compound  space group  case  method  remark  result  lab value
Hf₃GeO₈  #121  -  GAM  -  volume per atom 11.1 Å³ per atom  -
MgO (magnesium oxide)  -  ε_biax = +2.4% in the (110) plane  PBEsol  -  volume per atom 9.7 Å³ per atom  unstrained MgO (Fm-3m): volume 9.28 Å³/atom (77 K, diffraction)
TeSeO₄  #26  -  r2SCAN+D3(BJ)  -  crystallographic density D_x 5.084 g cm⁻³; avg. NN distance r_NN 1.750 Å; lattice parameter a 5.218 Å; mean Se–neighbor distance (3 nearest neighbors) 1.733 Å; mean Te–neighbor distance (3 nearest neighbors) 1.922 Å  TeSeO4 (Cc): density 4.927 g/cm³ (X-ray diffraction)
CaGeO3 perovskite  Pnma  -2.25% biaxial strain in the (100) plane  r2SCAN  -  lattice parameter a 5.374 Å; lattice constant b 7.281 Å; unit-cell parameter c 5.143 Å; crystallographic density D_x 5.304 g cm⁻³; avg. NN distance r_NN 1.957 Å; shortest Ca–X distance (X in the first shell) 2.286 Å  CaGeO3 (Pnma): a = 5.269, b = 7.445, c = 5.261 Å (diffraction, on the paper's own axes); unstrained CaGeO3 (perovskite, Pnma): density 5.17 g/cm³
Tl₂HgSiSe₄  #121  -  HSE06  -  wavenumber of the lowest-lying optical phonon at the Brillouin zone centre (negative if imaginary) 14.05 cm-1  -
Mg₂Zn₃S₂Te₃  #44  -  LDA  doubtful: it includes the strain energy of another functional's geometry  E_f -0.71 eV/atom  -
LaScPt₂Zn  #119  -  AM05  -  electronic density of states near the Fermi level (within about 0.2 eV) 0.705 states/eV per atom  -
GeSi₃  #59  -  r2SCAN  -  first-shell Ge bond distance (max.) 2.405 Å  -
NiAu5Pd2  C222  -  HISS  -  calculated electronic band gap 0.00 eV  -
Cs₂RbKH₄  #65  -  AM05  doubtful  directional harmonic mean hole mass ⟨1/m_h*⟩⁻¹ 0.727 mₑ  -
Pb₄Ge₃Sn  #156  -  r2SCAN  -  volume per atom 33.5 Å³ per atom  -
Ga6AlAs7  R3m  -  PBEsol  -  volume per atom 22.7 Å³ per atom  -
BaMg₂Cu₂  #139  uniaxial strain ∥ [001]: -0.75%  PBEsol  -  electronic density of states near the Fermi level (within about 0.2 eV) 0.578 states/eV per atom; strain-induced change in total energy 0.215 meV per atom; σ (uniaxial, tension positive) -0.254 GPa  -
SiS₂ (silicon disulfide)  #33  -  PET-OMat-S+D3(BJ) (machine-learned potential)  -  relative energy E_rel (reference: I4̄2d structure) 22.81 meV per atom  -
Zr₂PdCu₃In₂  #115  -  r2SCAN  -  lattice parameter a 4.555 Å; unit-cell parameter c 6.439 Å; crystallographic density D_x 8.813 g cm⁻³; avg. NN distance r_NN 2.781 Å  -
BaSr₄N₂Se₂  #12  -  HSE06  -  E_f -1.19 eV/atom  -
MoCoP  #189  -  SOGGA  -  E_f -0.77 eV/atom  -
Y₂CuZnP₂O₂  #115  -  BEEF-vdW  -  E_f -1.82 eV/atom  -
GaBNAs  P-6m2  -  rev-vdW-DF2  -  second-order elastic constant C44 6.40 GPa; ν (Hill average) 0.251  -
D019 WIr3  P63/mmc  -  mBEEF  -  volume per atom 13.9 Å³ per atom  volume 14.35 Å³/atom (diffraction)
Ca₃SeC₃  #65  -  rSCAN  doubtful: it includes the strain energy of another functional's geometry  E_f -0.76 eV/atom  -
ZrSn₂  #140  -  PET-MAD-S 1.6 (machine-learned potential)  doubtful; without LO-TO splitting  ω_max(Γ) 222 cm-1  -
BeZn₂CdSe₄  #111  -  PET-OMAD-S+D3(BJ) (machine-learned potential)  -  modulus of rigidity (Hill average) 27.28 GPa; polycrystalline Young's modulus (Hill) 72.09 GPa; frequency of the highest optical mode at Γ in the computed cell 476.0 cm-1; E_mix (ref. BeZn₃Se₄ and BeCd₃Se₄, both P4̄3m) 13.24 meV per atom; ν (Hill average) 0.321; polycrystalline longitudinal elastic wave velocity v_l 4.346 km s⁻¹  -
In₃AlP₄  #160  at the lattice parameters of In₃AlAs₄  PBEsol  without LO-TO splitting  ω_max(Γ) 382 cm-1  -
ScGaAlN₃  #186  -  PBEsol  -  directional harmonic mean hole mass ⟨1/m_h*⟩⁻¹ 0.787 mₑ; modulus of rigidity (Hill average) 73.55 GPa; polycrystalline Young's modulus (Hill) 193.2 GPa; second-order elastic constant C11 290.4 GPa; second-order elastic constant C12 117.5 GPa  -
CaB2SiO6  R-3  +2% biaxial strain in the (11-20) plane  HSE06+BSE  -  E_B of the lowest-lying direct exciton 1.413 eV; lowest optically allowed excitonic transition energy 6.871 eV; BSE refractive index at 589 nm 1.781  -
MgTi5  P-6m2  at 15 GPa  r2SCAN+D3(BJ)-ATM  -  electronic density of states near the Fermi level (within about 0.2 eV) 0.793 states/eV per atom  -
CsZnSbBr₆  #149  -  r2SCAN+D3(BJ)  doubtful  directional harmonic mean hole mass ⟨1/m_h*⟩⁻¹ 5.413 mₑ  -
YSbV₂O₈  #119  -  PBEsol  -  volume per atom 13.3 Å³ per atom  -
Na₄H₂O₂BrCl  #6  uniaxial strain ∥ [010]: -3%  PET-OMat-S (machine-learned potential)  -  wavenumber of the lowest-lying optical phonon at the Brillouin zone centre (negative if imaginary) 68.66 cm-1  -
Zr₄Zn₃In  #123  -  SevenNet-0 (machine-learned potential)  -  modulus of rigidity (Hill average) 19.81 GPa; polycrystalline Young's modulus (Hill) 55.33 GPa; second-order elastic constant C11 122.3 GPa; second-order elastic constant C12 60.33 GPa; second-order elastic constant C13 85.10 GPa; second-order elastic constant C33 96.86 GPa  -
Co₇In  #225  at the lattice parameters of Rh₇In  LDA  -  electronic density of states near the Fermi level (within about 0.2 eV) 1.914 states/eV per atom; spin polarization near E_F -79.39 %; largest local magnetic moment (spin contribution) 1.803 μ_B  -